CaAu2F12 (P-4m2): calculated and measured properties

Volume: calculated: r²SCAN+rVV10 15.59 Å³/atom | experiment: 14.15 Å³/atom (diffraction)